Calculated properties

Formula, Space group, Functional, Remark, Highest Γ-point phonon frequency [cm⁻¹], measured
Ga2Se3, C2/m, r2SCAN+rVV10, without LO-TO splitting, 311, -
Rb3OI, P63/mmc, r2SCAN+rVV10, without LO-TO splitting, 320, -
NH4Fe(HCO2)Cl2, C2/c, r2SCAN+U+rVV10, has imaginary modes; without LO-TO splitting, 3388, -
Li2BaSiSe4, I-42m, r2SCAN+rVV10, without LO-TO splitting, 416, -
PrCd, Pm-3m, r2SCAN meta-GGA, without LO-TO splitting, 104, -
KCuC2, P42/mmc, r2SCAN meta-GGA, without LO-TO splitting, 2001, "highest zone-centre phonon 1959 cm⁻¹ (powder, Raman)"
Zn2V3O8, C2/m, r2SCAN+U, without LO-TO splitting, 723, -
BaLaRhO4, I4mm, r2SCAN meta-GGA, has imaginary modes; without LO-TO splitting, 582, -
Rb2TiSi6O15, Cc, r2SCAN meta-GGA, without LO-TO splitting, 1237, -
CaN2F2, C2/m, r2SCAN+rVV10, has imaginary modes; without LO-TO splitting, 2406, -
MgHgS2, Pna21, r2SCAN meta-GGA, without LO-TO splitting, 353, -
BiF3, Pnma, r2SCAN meta-GGA, without LO-TO splitting, 460, -
CaC2O2N2, R3c, r2SCAN meta-GGA, without LO-TO splitting, 1590, -
CsCl-type TiRu, -, r2SCAN meta-GGA, without LO-TO splitting, 227, -
PbFCl-type TbOCl, -, r2SCAN meta-GGA, without LO-TO splitting, 526, -
Sc2S3, C2/c, r2SCAN meta-GGA, without LO-TO splitting, 360, -
BaGa4O7, Pmn21, r2SCAN meta-GGA, without LO-TO splitting, 790, -
RhPS, Pca21, r2SCAN meta-GGA, without LO-TO splitting, 469, -
LaYF6, P42/m, r2SCAN meta-GGA, without LO-TO splitting, 528, -
HfZr3C4, Pm-3m, r2SCAN meta-GGA, without LO-TO splitting, 559, -
Ba2Si, Fm-3m, r2SCAN meta-GGA, without LO-TO splitting, 166, -
Y2Mn2O7, Fd-3m, PBEsol+U, without LO-TO splitting, 667, "highest zone-centre phonon 591 cm⁻¹ (powder, Raman)"
RbReO4, I41/a, r2SCAN meta-GGA, without LO-TO splitting, 999, -
Ca2Sn2S5, Cmc21, r2SCAN+rVV10, has imaginary modes; without LO-TO splitting, 400, -